Computed values

In experiments on Sr2SnO4 (Cmce), the optical gap is 4.6 eV (roughly, at an unstated temperature, by optical absorption). Within DFT-r2SCAN, Sr2SnO4 (strontium tin oxide) (P42/ncm, #138) is found to have a r2SCAN gap without SOC of 3.62 eV.
Within DFT-r2SCAN, LiTlHgF4 (P21/m) is found to have a r2SCAN gap without SOC of 2.66 eV.
Within DFT-r2SCAN, Al1 Ba2 C4 Li1 N8 (P212121, #19) is found to have a r2SCAN gap without SOC of 4.59 eV.
intermetallic FeAl3 (P42/mnm, #136) was studied in DFT-r2SCAN, where its r2SCAN gap without SOC equals 0.28 eV.
Within DFT-r2SCAN, K1 Rb1 S4 Sb2 (C2, #5) is found to have a r2SCAN gap without SOC of 1.86 eV.
In the lab, Al2Te3 (phase not stated) shows a band gap of 2.5 eV. Within DFT-r2SCAN, Al2Te3 (Cc) is found to have a r2SCAN gap without SOC of 1.75 eV.
Within DFT-r2SCAN, KBe2ScF8 (potassium beryllium scandium fluoride) (C2/m, #12) is found to have a r2SCAN gap without SOC of 6.57 eV.
Within DFT-r2SCAN, TlAgMg2F6 (Fm-3m) is found to have a r2SCAN gap without SOC of 3.11 eV.
Within DFT-r2SCAN, CoSc7Cl12 (cobalt scandium chloride) (R-3, #148) is found to have a r2SCAN gap without SOC of 0.23 eV.
Within DFT-r2SCAN, CsZn2Br5 (cesium zinc bromide) (P21/m, #11) is found to have a r2SCAN gap without SOC of 3.83 eV.
Within DFT-r2SCAN, Ba2CdUO6 (barium cadmium uranium oxide) (Fm-3m, #225) is found to have a r2SCAN gap without SOC of 2.03 eV.
Within DFT-r2SCAN, CH4FrN3 (Pnma, #62) is found to have a r2SCAN gap without SOC of 4.31 eV.